Computed values

PBEsol gives thallium gallium aluminum phosphide (TlGa$_3$Al$_2$P$_6$) (P3m1) a θ$_D$ from elastic constants of 382.7 K.

r2SCAN+SOC gives lanthanum diselenide (Immm) a theoretical band-gap energy of 1.3 eV. In the lab, LaSe2 (P21/c) shows a band gap of 1.06 eV (film, optical transmission).

Stillinger-Weber (force field) predicts that cadmium zinc selenide (Cd$_4$Zn$_3$Se$_7$) (R3m) has an atomic volume of 25 Å3/atom.

GFN1-xTB (tight binding) gives calcium gallate (Fd$\bar{3}$m) a modulus of rigidity (Hill average) of 39.04 GPa, a polycrystalline Young's modulus (Hill) of 105.0 GPa, an elastic stiffness constant C$_{11}$ of 147.1 GPa, an elastic stiffness constant C$_{12}$ of 96.07 GPa, an elastic stiffness constant C$_{44}$ of 51.96 GPa and a Hill-averaged Poisson ratio of 0.345.

HSE06 gives Pb$_3$Cd$_2$S$_2$Se$_3$ (R3m) a formation energy from the elements of -0.6 eV per atom.

HSE06 predicts that ZrTiW4 (F-43m) has an electronic density of states near the Fermi level (within about 0.2 eV) of 0.284 states/eV per atom.

r²SCAN gives intermetallic V$_2$Co (I4/mcm) a ρ × λ parallel to the c axis of 10.46 10⁻¹⁶ Ω m².

MACE-MPA-0 (machine-learned potential) gives intermetallic Nb$_2$CuAg$_3$ (P$\bar{6}$m2) a bulk modulus of 128 GPa.

r2SCAN+D3(BJ) gives Zn3Ga3Si2TaO14 (P321) an atomic volume of 11 Å3/atom.

PBEsol predicts that LiSeSbS (Pm) (remark: without LO-TO splitting) has a highest phonon wavenumber at q = 0 (without LO–TO splitting) of 331 cm-1.

PET-OMAD-S (machine-learned potential) gives In$_6$AsSb$_5$ (P3m1) (remark: without LO-TO splitting) a highest phonon wavenumber at q = 0 (without LO–TO splitting) of 204 cm-1.

r²SCAN predicts that copper silver cobalt bromide (CuAgCoBr$_4$) (I$\bar{4}$) (+1.5% uniaxial strain along [110]) has a net spin moment of 0.4 μB per atom.

PBEsol+DMFT gives TiSi$_3$C$_4$ (R3m) a largest screened d-shell local moment in the paramagnetic phase of 0.056 μ_B and a maximum equal-time d-shell moment of 1.466 μ_B.

r²SCAN predicts that Co2PdSn4 (R-3m) (+0.75% biaxial strain in the (0001) plane) has a strain perpendicular to the (0001) plane of -0.651 %.

r²SCAN gives magnesium zinc sulfide (MgZn$_2$S$_3$) (P31m) a lowest zone-center optical phonon frequency (negative if imaginary) of 75.59 cm-1, a directionally averaged lattice thermal conductivity κ$_L$ at 300 K of 14.16 W/(m K), a 300 K lattice thermal conductivity (LTC) transverse to the c axis of 14.02 W/(m K), a lattice contribution to the c-axis thermal conductivity at 300 K of 14.46 W/(m K) and an average lattice thermal conductivity of the isotopically pure crystal at 300 K of 14.60 W/(m K).

r2SCAN+D3(BJ)-ATM predicts that SnHfO4 (Pmmm) (on the lattice of SnGeO4) has a theoretical smallest direct gap of 4.197 eV.

PBEsol predicts that Cu$_2$GeS$_2$Se (Imm2) (-1% biaxial strain in the (001) plane) has a lowest zone-center optical phonon frequency (negative if imaginary) of 67.72 cm-1.

rVV10 gives titanium tin platinum sulfide (TiSnPtS$_6$) (R3) (-2.4% biaxial strain in the (0001) plane) (remark: without LO-TO splitting) a highest phonon wavenumber at q = 0 (without LO–TO splitting) of 334 cm-1.

r²SCAN gives BaIn2O4 (P21/m) an ε$_s$ of 12.

LDA gives intermetallic V$_5$W$_4$ (P$\bar{3}$m1) an electronic density of states near the Fermi level (within about 0.2 eV) of 0.886 states/eV per atom.

PET-MAD-S 1.6 (machine-learned potential) predicts that intermetallic NbTaMo$_4$ (P3m1) has a modulus of rigidity (Hill average) of 78.89 GPa, a polycrystalline Young's modulus (Hill) of 204.5 GPa, an elastic stiffness constant C$_{11}$ of 272.6 GPa, an elastic stiffness constant C$_{12}$ of 120.5 GPa, an elastic stiffness constant C$_{13}$ of 111.7 GPa and an elastic stiffness constant C$_{33}$ of 271.8 GPa.

HSE06 gives intermetallic BaRh$_2$Sn (R$\bar{3}$m) (+0.75% uniaxial strain along [0001]) a lowest zone-center optical phonon frequency (negative if imaginary) of 56.69 cm-1.

PBEsol predicts that gamma-triphosphorus pentanitride (at 16 GPa) (remark: without LO-TO splitting) has a highest phonon wavenumber at q = 0 (without LO–TO splitting) of 1199 cm-1.

r²SCAN predicts that intermetallic Au$_3$Li (P4/mmm) (remark: doubtful) has a mean Fermi velocity ⟨v$_F$⟩ of 10.59 10⁵ m/s.

r²SCAN gives intermetallic Ti$_4$TaV$_3$Mn$_2$ (Amm2) (+3% uniaxial strain along [100], other dimensions held) (remark: without LO-TO splitting) a highest phonon wavenumber at q = 0 (without LO–TO splitting) of 311 cm-1.

PET-OMAD-S (machine-learned potential) gives ZrCdZn2 (F-43m) a lowest zone-center optical phonon frequency (negative if imaginary) of 122.1 cm-1.

rVV10 predicts that ZrWSe4 (P2/m) (on the lattice of ZrTiSe4) has a lowest zone-center optical phonon frequency (negative if imaginary) of 40.96 cm-1.

HSE06 predicts that Lu$_4$Ir$_2$AgAuC$_2$ (I4/mmm) has an electronic density of states near the Fermi level (within about 0.2 eV) of 0.210 states/eV per atom.

r²SCAN gives MgYInCu (F-43m) an electronic density of states near the Fermi level (within about 0.2 eV) of 0.324 states/eV per atom, a mean Fermi velocity ⟨v$_F$⟩ of 8.062 10⁵ m/s, a Drude plasma energy ħω_p averaged over directions of 5.279 eV and a mean ρ$_0$ × λ over crystal directions of 15.03 10⁻¹⁶ Ω m².

r²SCAN gives TaIr5 (Cmmm) an atomic volume of 15 Å3/atom.

MS-B86bl predicts that intermetallic Sc$_3$RuLiAg (I4/mmm) has an atomic volume of 19 Å3/atom.

GAM predicts that vanadium molybdenum germanide (VMoGe$_4$) (C2/m) has an atomic volume of 14 Å3/atom.